Simulation summary

Crystal; Space group; System; Method; Remark; Result; lab value
orthorhombic PdCo; Cmmm, orthorhombic; -; DFT (PBE); -; net magnetic moment μ 1.10 μB per atom; PdCo (phase not stated): saturation moment per atom 1.16 μB
trigonal Zn2Mg2S3Se; P3m1, trigonal; -; DFT (PBEsol); -; volume per atom 21.7 Å³/atom; -
NaLiCu2Se2; P4mm; +3% uniaxial strain along [001], other dimensions held; DFT (PBEsol); -; "mean nearest-neighbour distance 2.611 Å; shortest bond length from Li to its first coordination sphere 2.768 Å; distance from Li to its farthest first-shell neighbor 3.490 Å"; -
Y2MgZrO6; P21/c; -; DFT (PBEsol); -; calculated E_gap 3.80 eV; -
marcasite-type OsP2; -; uniaxial [100] strain of +2%, laterally clamped; DFT-LDA; -; calculated lowest direct bandgap 1.051 eV; -
rutile (TiO2); -; -; GFN1-xTB (tight binding); -; volume per atom 9.3 Å³/atom; volume 10.38 Å³/atom (diffraction)
MgSiO3; C2/m; +4.5% biaxial strain in the (001) plane; DFT (PBEsol); doubtful; orientationally averaged effective hole mass (harmonic average) 3.040 m_0; -
cubic Ag2Pt; Fm-3m, cubic; -; DFT (PBE); -; volume per atom 20.8 Å³/atom; -
trigonal MoNbS3Se; P3m1, trigonal; -; DFT-LDA; -; heat of formation -1.03 eV/atom; -
hexagonal SnAuLu; P6_3mc, hexagonal; 1.5 GPa; DFT (PBEsol); -; volume per atom 21.7 Å³/atom; SnAuLu (F-43m) at ambient pressure: volume 23.58 Å³/atom (diffraction)
hexagonal ordered Cd0.5Hg0.5S; P-6m2, hexagonal; -; hybrid DFT (HSE06); -; calculated lowest direct bandgap 0.894 eV; -
rhombohedral ordered Sn0.5Ge0.5S; R3m, rhombohedral; -; PET-OMAD-S (machine-learned potential); -; heat of formation -0.36 eV/atom; -
orthorhombic CaBaAsI; Pmm2, orthorhombic; -; DFT (PBEsol); -; volume per atom 46.2 Å³/atom; -
Lu2ScIn9; P-3m1; -2.4% biaxial strain in the (11-20) plane; DFT (PBE); doubtful; ΔE vs. the undeformed cell 8.838 meV per atom; -
cubic HgKCl3; Pm-3m, cubic; -; DFT (PBEsol); -; minimum optical phonon frequency ω_min at the Γ point (imaginary modes negative) -47.33 cm-1; -
rock-salt ScN; Fm-3m; +4.5% biaxial strain in the (001) plane; DFT (PBEsol); -; "average DOS within approximately ±0.2 eV of the Fermi level 0.026 states/eV per atom; ΔE vs. the undeformed cell 56.23 meV per atom; half-trace of the in-plane stress tensor (compression negative) 16.24 GPa"; -
tetragonal CdLiH2; P4/mmm, tetragonal; -; vdW-DF; -; "average DOS within approximately ±0.2 eV of the Fermi level 0.186 states/eV per atom; Fermi-surface average of vF 8.473 10⁵ m/s"; -
fcc Fe; Fm-3m, cubic; -; DFT (PBE); not the ground state; net magnetic moment μ 1.06 μB per atom; Fe (fcc, Fm-3m): saturation moment per atom 2.5 μB (film, metastable fcc, epitaxial, high-spin, lattice constant 3.65 A)
monoclinic W3VS2Se6; Pm, monoclinic; -; GFN1-xTB (tight binding); -; volume per atom 17.5 Å³/atom; -
tetragonal VPbO3; -; FM; hybrid DFT (HSE06); -; net magnetic moment μ 0.20 μB per atom; -
rhombohedral NbTaLiNaO6; R3, rhombohedral; uniaxially strained by +3.6% along [0001]; DFT (PBE); -; average strain perpendicular to the loading direction -0.096 %; -
wurtzite CdSe; P63mc; -; DFT (PBEsol); -; volume per atom 28.0 Å³/atom; volume 28.05 Å³/atom (diffraction)
monoclinic ZrHfSr2O6; P2_1/c, monoclinic; +2.4% equibiaxial strain in (001), other strain components zero; DFT-LDA; -; CBM effective mass 0.61 m_0; -
rhombohedral GaInSc2Se6; R3, rhombohedral; -; vdW-DF-cx; -; volume per atom 24.1 Å³/atom; -